Q: What does PET-OMat-S+D3(BJ) (machine-learned potential) give for rock salt ZnO (Fm-3m, #225) (uniaxial strain ∥ [001]: +0.75%)?
A: The volume per atom is 10.0 Å3/atom.
As measured, unstrained ZnO (P63mc) has a volume of 11.90 Å³/atom (293 K, diffraction).

Task: estimate the DFT (PBEsol) result for AuLaSeTe (R-3m, #166) (constrained to the LaAgSeTe lattice).
Answer: lowest optical phonon frequency at Γ (imaginary shown as negative) 19.64 1/cm

Q: What does MACE-MPA-0 (machine-learned potential) give for LaRh<sub>2</sub>Li<sub>4</sub> intermetallic (I4/mmm, #139)?
A: The volume per atom is 16.6 Å3/atom.

Q: What does MACE-MPA-0 (machine-learned potential) give for Mn<sub>2</sub>CoAl intermetallic (F-43m, #216)?
A: The volume per atom is 11.7 Å3/atom.

Q: What does HSE06 hybrid DFT give for SrHfO3 (R-3) (+1% biaxial strain in the (0001) plane)?
A: The calculated E<sub>gap</sub> is 6.09 eV.
Measurements on unstrained SrHfO3 (cubic perovskite, Pm-3m) find a band gap of 6.1 eV.

Q: What does r²SCAN+rVV10 give for MgPd2Ga (P4/mmm) (remark: doubtful)?
A: The average Fermi velocity is 7.932 10⁵ m/s.

Q: What does TM give for H<sub>3</sub>OI (R3m, #160)?
A: The calculated E<sub>gap</sub> is 3.99 eV.

Q: What does evGW@r²SCAN give for MgGeO<sub>3</sub> (R32, #155) (constrained to the MgSiO<sub>3</sub> lattice)?
A: The calculated E<sub>gap</sub> is 7.81 eV.
In the lab, unstrained MgGeO3 (Pbca) shows an optical gap of 5.68 eV (polycrystal, 295 K, diffuse reflectance).